{"formula": "3R beta-indium(III) selenide", "case": "(0001) plane strained biaxially by +3%, remaining dimensions unchanged", "xc": "PBE+D3(BJ)", "energy relative to the unstrained structure [meV/atom]": 16.30, "average in-plane stress (tensile positive) [GPa]": 3.542}
{"formula": "KLaO₆Ru₂", "sg": "P4/mmm, no. 123", "case": "-2.4% axial strain in the [001] direction", "xc": "GGA-PBE", "a [Å]": 4.043, "cell length c [Å]": 7.547, "D_calc [g/cm3]": 6.410, "mean distance to the closest neighbouring atom [Å]": 2.110, "shortest O nearest-neighbour distance [Å]": 1.848, "d_max from O to its first coordination shell [Å]": 2.039}
{"formula": "melilite CoO₇Si₂Sr₂", "xc": "PBE+U", "a [Å]": 8.104, "cell length c [Å]": 5.229, "lab value": "a = 8.03, c = 5.16 Å (295 K)"}
{"formula": "indium nitride", "sg": "P6̄m2, no. 187", "xc": "PET-MAD-S 1.6 (machine-learned potential)", "average volume per atom [Å^3/atom]": 13.1, "lab value": "InN (P63mc): volume 15.39 Å³/atom (diffraction)"}
{"formula": "Cd₂HfO₆Zr", "sg": "P4/mmm, no. 123", "xc": "WC", "remark": "doubtful", "DOS near E_F (about ±0.2 eV) [states/eV per atom]": 0.075}
{"formula": "CsCl-type CuTi", "case": "CsCl-type before relaxation", "xc": "MACE-MPA-0 (machine-learned potential)", "ΔE relative to P3m1 [meV/atom]": -134.9}
{"formula": "Ag₂H", "sg": "P3̄m1, no. 164", "xc": "r²SCAN", "remark": "without LO-TO splitting", "highest-frequency Γ mode without LO–TO splitting [cm-1]": 305}
{"formula": "IrNiGe", "sg": "P63/mmc", "xc": "PET-OMat-S (machine-learned potential)", "average volume per atom [Å^3/atom]": 13.7}
{"formula": "LuAP", "sg": "Cm, no. 8", "xc": "GGA-PBE", "formation energy per atom [eV per atom]": -3.20}
{"formula": "C₄GeSi₅", "sg": "Imm2, no. 44", "xc": "TPSS", "remark": "doubtful: it includes the strain energy of another functional's geometry", "formation energy per atom [eV per atom]": -0.07}
{"formula": "Li2InAlS4", "sg": "I-4", "xc": "PET-MAD-S 1.6 (machine-learned potential)", "average volume per atom [Å^3/atom]": 21.3}
{"formula": "wurtzite CdSe", "sg": "P63mc", "xc": "Stillinger-Weber (force field)", "average volume per atom [Å^3/atom]": 27.7, "lab value": "volume 28.05 Å³/atom (diffraction)"}